Crystal  Symmetry  Case  Theory  Remark  Result  expt.
orthorhombic intermetallic NbW(010) slab  Cmmm, No. 65  film thickness 4.5 Å  PBEsol  -  mean density of states in a window of roughly ±0.2 eV centred on EF 1.202 states/eV per atom  -
chalcopyrite ZnSiP2  I-42d  Mn substituting for Si, 1 in 10  PBEsol  -  net spin magnetic moment per cell 3 Bohr magnetons; highest spin magnetic moment among all atomic sites 2.682 Bohr magnetons  -
tetragonal intermetallic VMnGa  I4mm, No. 107  neutral vanadium-on-Ga antisite defect, 27-atom supercell  r²SCAN+SOC  -  mean density of states in a window of roughly ±0.4 eV centred on EF 0.676 states/eV per atom  -
orthorhombic intermetallic Sr2MgBi2  Cmc21, No. 36  -  PET-MAD-S 1.6 (machine-learned potential)  -  atomic volume 36.2 Å³ per atom  -
Ga2Te5  Cmc21  sheet, 2 layers  GLLB-SC  -  computed band-gap energy 1.46 eV  Ga2Te5 (I4/m): smallest direct gap = 1.36 eV (film, optical absorption corrected for scattering)
intermetallic Pt2Al  -  (100)-oriented film, roughly 11 Å in thickness, outermost Pt sites occupied by Ir  HSE06  -  electron work function 4.66 eV  -
hexagonal calcium platinum boride (CaPt6B2)  P6/mmm, No. 191  (10-11)-oriented surface, film thickness 14.4 Å  PBEsol  -  electron work function 5.11 eV  -
cubic RhAsTe(001) slab  P213, No. 198  film thickness 9.2 Å  LDA  doubtful: it includes the strain energy of another functional's geometry  surface energy 1.13 J m⁻²  -
tetragonal CsAgBr2Cl  I4/mmm, No. 139  neutral Ag-site vacancy (VAg) (next to 4 Br and 2 Cl), 30-site supercell, all Δμ = 0 relative to the elemental phases  optPBE-vdW  doubtful  E_f 1.51 eV  -
HfZr4MoN6  P3m1  W substituting for Zr (site 1 of 4), 1 in 16  r²SCAN  -  substitution energy E_sub 2.88 eV  -
monoclinic Cd6ZnSe3Te4  Cm, No. 8  substitutional Sb on the Te site (SbTe) (site 3 of 4), x_Sb = 8.33%  r²SCAN  -  computed max. energy gap near EF 0.725 eV; computed E_gap (HOMO-LUMO) 0.000 eV  -
tetragonal calcium silver zinc germanide (Ca2AgZn4Ge3)  P-4m2, No. 115  -  PBEsol  -  cell parameter a 4.147 Å; cell length c 10.83 Å  -
cubic lithium barium tantalum oxide (Li3BaTa4O12)  Im-3, No. 204  neutral Ta-on-Li antisite defect (TaLi), 40-site supercell, all Δμ = 0 relative to the elemental phases  r²SCAN  -  E_f 4.96 eV  -
tetragonal intermetallic Fe4Pd4Ni  I4/mmm, No. 139  -  HSE06  doubtful: the cells may be in different spin or electronic states, so their differences needn't come from the stated change  net magnetic moment μ 1.64 μ_B/atom  -
chalcopyrite ZnSiAs2  I-42d  -  vdW-DF  -  computed max. energy gap near EF 1.321 eV; computed E_gap (HOMO-LUMO) 1.321 eV  band gap = 1.7 eV (chalcopyrite, 300 K, direct)
tetragonal intermetallic WRh3Al2(110) slab  P4/mmm, No. 123  film thickness 12.1 Å  r²SCAN+SOC  -  mean density of states in a window of roughly ±0.2 eV centred on EF 0.388 states/eV per atom  -